Calculated properties

intermetallic Ti$_4$Cu$_2$In$_5$(100) [No. 10] was studied in DFT-r2SCAN, where its surface energy σ equals 1.11 J m⁻².

intermetallic Na$_3$Ba$_9$Pd$_2$ [No. 164] was studied in DFT-r2SCAN, where its B$_0$ equals 11 GPa.

Within DFT-r2SCAN, IrO3 [R-3c] is found to have a B$_0$ of 131 GPa.

magnesium zinc tin oxide (MgZnSnO$_4$) [No. 74] was studied in DFT-r2SCAN, where its cell volume per atom equals 11.5 Å³ per atom.

Within DFT-r2SCAN, intermetallic Y$_3$PtAg$_2$ [No. 164] is found to have a D$_{calc}$ of 8.25 g/cm³, an energy relative to the most stable decomposition products of 14 meV per atom, a crystal binding energy relative to isolated atoms of 4.62 eV atom⁻¹ and an electronic DOS g(E$_F$) of 0.49 per eV per atom.

Within rev-vdW-DF2, bismuth sulfide (BiS$_2$) [No. 12] is found to have a magnetization M of 0.00 Bohr magnetons per atom.

calcium lead selenide (CaPb$_3$Se$_4$) [No. 65] was studied in DFT-r2SCAN, where its magnetization M equals 0.00 Bohr magnetons per atom.

Within DFT-r2SCAN, copper gallium telluride (Cu$_2$GaTe$_3$) [No. 9] is found to have a shear modulus μ of 21 GPa and an E of 55 GPa.

rosiaite-type CaSb$_2$O$_6$ was studied in r2SCAN+rVV10, where its cell volume per atom equals 13.2 Å³ per atom. When CaSb2O6 (P-31m) is measured, the volume is 13.27 Å³/atom (294 K, diffraction).

Interstitial O in Hf6N5 [C2/m] was studied in DFT-r2SCAN, where its binding energy of an extra oxygen atom to the host lattice equals 4.57 eV, its change in cell volume induced by one extra oxygen atom equals 1.3 Å³ and its Δμ$_{tot}$ of the cell upon incorporation of a single O atom equals 0.00 μB.

Within G0W0 from r2SCAN, magnesium hafnium nitride (MgHfN$_2$) [No. 141] is found to have a calculated G₀W₀ quasiparticle band gap of 1.93 eV.

Within DFT-r2SCAN, tantalum vanadium carbide (TaVC) [No. 10] is found to have a heat of formation of -0.60 eV atom⁻¹.

Within the study of a defect (r2SCAN, against HSE06's band edges), a ruthenium substitutional on silicon in SiB$_3$ [No. 74] is found to have a formation energy of the defect with the Fermi level at mid-gap, under growth conditions that favour it of 2.89 eV.

orthorhombic Ta$_3$N$_5$(100) was studied in DFT-r2SCAN, where its surface energy σ equals 1.44 J m⁻².

A (10$\bar{1}$2) slab of hafnium zirconium carbide (HfZr$_2$C$_3$) [No. 164] was studied in DFT-r2SCAN (remark: on (10−12), O next to Hf, H to C and Hf), where its E$_a$(H$_2$O* dissociation, r2SCAN) equals 0.29 eV.

M'-YTaO$_4$ was studied in DFT-HSE06, where its calculated direct band gap equals 6.15 eV, its D$_{calc}$ equals 7.53 g/cm³ and its energy relative to the most stable decomposition products equals -61 meV per atom. Measurements on YTaO4 (C2/c) find a band gap of 5.0 eV (transmittance). Measurements on YTaO4 (M' monoclinic, P2/c) find a density of 7.55 g/cm³ (lightly doped phosphor).